DFT results

Crystal; Space group; Method; Volume per atom [A^3/atom]; experiment
WNbO4; Cmmm; DFT-PBE; 11.6; -
Mg3ZnSe4; Pm-3m; DFT-PBEsol; 19.8; -
PbSnCs2I6; #83; PET-MAD-S 1.6 (machine-learned potential); 48.4; -
Ni3Pd2; #71; DFT-PBEsol; 12.3; -
NiAs-type chromium monoantimonide; -; CHGNet 0.3.0 (machine-learned potential); 20.0; volume 19.88 Å³/atom (diffraction)
TaNbBi2; Pc; DFT-PBEsol; 22.7; -
marcasite FeTe2; Pnnm; DFT (LDA); 20.0; volume 21.44 Å³/atom (diffraction)
GaAlAsSb; P3m1; r2SCAN+D3(BJ); 25.5; -
Hg4Ca3Sr2Ba; #6; MACE-MPA-0 (machine-learned potential); 34.8; -
NbZrHfN3; #44; DFT-PBE; 11.5; -
Mo2NbTaAs8; #8; PET-OMAD-S (machine-learned potential); 17.1; -
germanium(IV) selenide; #43; PET-MAD-S 1.6+D3(BJ) (machine-learned potential); 26.9; -
Al3NiCoRh; #71; PET-OMat-S (machine-learned potential); 12.5; -
rock-salt sodium bromide; #225; TPSS; 27.1; volume 26.64 Å³/atom (diffraction)
Co2Hf3Si3; #63; SevenNet-l3i5 (machine-learned potential); 15.2; -
HfZrGe2O8; I-4; DFT-PBE; 10.7; -
ordered GaP0.8As0.2; #160; MACE-MPA-0 (machine-learned potential); 21.4; -
zinc-blende scandium(III) nitride; -; DFT-PBEsol; 14.2; ScN (Fm-3m): volume 11.46 Å³/atom (diffraction)
ordered Sn0.75Ge0.25Se; #8; rev-vdW-DF2; 27.1; -
indium monoantimonide; -; PET-MAD-S 1.6 (machine-learned potential); 35.0; volume 34.12 Å³/atom (diffraction)
ordered SiS0.25Se1.75; #5; DFT (r2SCAN); 26.0; -
WP2; Cmc21; DFT-PBEsol; 14.5; volume 14.64 Å³/atom (diffraction)
K9Te3H2F; #164; PET-MAD-S 1.6 (machine-learned potential); 29.5; -
ReW2TiS8; #25; PBE+D3(BJ); 17.2; -